## SmOBr [No. 129]
HSE06 results
remark: 4f levels left out
calculated direct gap E_g^dir: 5.59 eV
calculated E_g^SOC: 5.45 eV

## rock-salt CaO [Fm-3m]
HSE06 results
calculated direct gap E_g^dir: 5.73 eV
observed: smallest direct gap = 7.08 eV (assigned to Γ though others put the least direct gap at X, at an unstated temperature)